| Compound | Space group | Case | Theory | Remark | Result | observed |
|---|---|---|---|---|---|---|
| Sr3Sc4O9 | R3 | substitutional potassium impurity at the strontium site (site 3 of 3), 1 in every 6 substituted | r2SCAN meta-GGA | - | net spin magnetic moment per cell 1 μ_B; highest spin magnetic moment among all atomic sites 0.238 μ_B | - |
| WIr2Al | - | (110) thin film, approximately 10 Å thick, with Ag on the outermost Al sites | optPBE-vdW | - | density of electronic states g(E) within roughly 0.2 eV on either side of the Fermi level 0.606 states/eV per atom | - |
| FePtCu2 | I-4m2 | (100) surface, 7.4 Å film | HSE03 | doubtful: it includes the strain energy of another functional's geometry | surface energy 1.64 J m-2 | - |
| NbW2S3Se3 | P3m1 | neutral missing sulfur atom (site 3 of 3), supercell of 36 atoms | rVV10 | - | density of electronic states g(E) within roughly 0.4 eV on either side of the Fermi level 0.320 states/eV per atom | - |
| CaAlSi | I4_1md | - | r2SCAN meta-GGA | - | density of electronic states g(E) within roughly 0.2 eV on either side of the Fermi level 0.326 states/eV per atom; G_H 47.04 GPa; Hill-averaged Young's modulus 113.6 GPa; C11 117.3 GPa; C12 25.09 GPa; C13 35.50 GPa | - |
| Cu7Zn | Fm-3m | Au substituting for Zn, 1 in 4 | HSE06 hybrid DFT | - | density of electronic states g(E) within roughly 0.4 eV on either side of the Fermi level 0.218 states/eV per atom | - |
| LiNiH3 | R-3m | - | LAK | - | density of electronic states g(E) within roughly 0.4 eV on either side of the Fermi level 0.143 states/eV per atom | - |
| Zr2PtSi2 | P4/mbm | (1 0 0) slab, 6.3 Å thick | HISS+SOC | - | theoretical energy band gap 0.26 eV | - |
| ordered Hf2.5Zr1.5N | C2/c | neutral missing hafnium atom (12-fold site), supercell size: 40 atoms, reference: pure elements | r2SCAN meta-GGA | - | defect formation enthalpy ΔH_f 2.65 eV | - |
| RbPtO6I | P312 | (11-20) slab, 7.8 Å thick | TM | - | ionization energy 5.97 eV | - |
| Ni4ZnO5 | Immm | (0 0 1) slab, 21.9 Å thick | HSE06 hybrid DFT | not the ground state | ionization energy 5.13 eV | - |
| CdTiO3 (cadmium metatitanate) | Pmc2_1 | neutral missing titanium atom, supercell of 40 atoms | HSE06 hybrid DFT | doubtful | theoretical largest gap near E_F 1.491 eV | undoped CdTiO3 (Pnma): band gap 2.8 eV (powder, diffuse reflectance) |
| PtAg3Zn4 | - | (110) thin film, approximately 8 Å thick, with Au on the outermost Ag sites | HSE06 hybrid DFT | doubtful | density of electronic states g(E) within roughly 0.2 eV on either side of the Fermi level 0.259 states/eV per atom | - |
| MoNiB2 | Pnma | (0 0 1) slab, 8.9 Å thick | DFT (PBEsol) | - | surface energy 2.44 J m-2 | - |
| ordered Ga2Se1.5Te1.5 | Cm | (0 1 0) slab, 8.1 Å thick | DFT (PBEsol) | - | theoretical energy band gap 1.33 eV | - |
| CsTiSeS2 | P-1 | (1 0 0) slab, 16.1 Å thick | GAM | - | electron affinity (EA) 3.96 eV | - |
| K4ZnSb2 | R-3m | (11-20) slab, 8.9 Å thick | r2SCAN+rVV10 | - | electron affinity (EA) 2.45 eV | - |
| AgSb2Te4 | R-3m | - | MACE-MPA-0 (machine-learned potential) | doubtful: it includes the strain energy of another functional's geometry | enthalpy of formation -0.13 eV/atom | - |
| Ti8ZnSb2 | C2/m | (1 0 0) slab, 13.5 Å thick | DFT-LDA | - | density of electronic states g(E) within roughly 0.2 eV on either side of the Fermi level 1.308 states/eV per atom | - |
| SrPt2Zn4 | P4_2/mnm | neutral strontium self-interstitial, supercell of 28 atoms | HSE03 | - | density of electronic states g(E) within roughly 0.4 eV on either side of the Fermi level 0.253 states/eV per atom | - |
| HfTa3Si2 | Fmm2 | - | DFT (PBEsol) | - | enthalpy of formation -0.64 eV/atom | - |
| LiAg2SbSe4 | I-4 | - | evGW0@r2SCAN | doubtful | theoretical largest gap near E_F 0.986 eV | - |
| AgCd2GaO4 | I-42m | (1 0 0) slab, 5.1 Å thick | r2SCAN+D3(BJ) | - | ionization energy 6.41 eV | - |
| Nb2CSb | R-3m | - | HSE06 hybrid DFT | - | density of electronic states g(E) within roughly 0.2 eV on either side of the Fermi level 0.582 states/eV per atom; avg. Fermi velocity v_F 4.954 10⁵ m/s | - |
| FePd5Sb | P4/mmm | - | DFT (PBEsol) | - | density of electronic states g(E) within roughly 0.4 eV on either side of the Fermi level 0.534 states/eV per atom; highest spin magnetic moment among all atomic sites 3.425 μ_B | - |
| Ti3Pt5 | P4/mmm | neutral missing platinum atom (next to 2 Pt and 8 Ti), 32-atom supercell, Pt-rich conditions | rSCAN | doubtful: it includes the strain energy of another functional's geometry | defect formation enthalpy ΔH_f 2.48 eV | - |
| delafossite silver indium oxide | R-3m | substitutional manganese impurity at the indium site, 1 in every 7 substituted | r2SCAN meta-GGA | - | net spin magnetic moment per cell 4 μ_B; highest spin magnetic moment among all atomic sites 3.525 μ_B | - |
| Ga5Al2N5P2 | Cm | - | r2SCAN meta-GGA | - | average distance between P and its 4 nearest neighbours 2.277 Å | - |
| CsYZnTe3 | Cmcm | substitutional gallium impurity at the zinc site, 1 in every 6 substituted | HSE06 hybrid DFT | doubtful: a missing or small moment may come from starting with too little spin, or none | theoretical largest gap near E_F 1.606 eV; theoretical E_LUMO − E_HOMO 0.000 eV | - |
| Ru2NiAl3 | P4/mmm | - | PET-OMat-S (machine-learned potential) | - | enthalpy of formation -0.67 eV/atom | - |
| Mg5YAg6 | P2/m | (0 0 1) slab, 14.2 Å thick | r2SCAN meta-GGA | - | density of electronic states g(E) within roughly 0.2 eV on either side of the Fermi level 0.396 states/eV per atom | - |
| HfRu2Ge | Fm-3m | (1 1 0) slab, 8.8 Å thick | HSE12s | - | theoretical energy band gap 0.00 eV | - |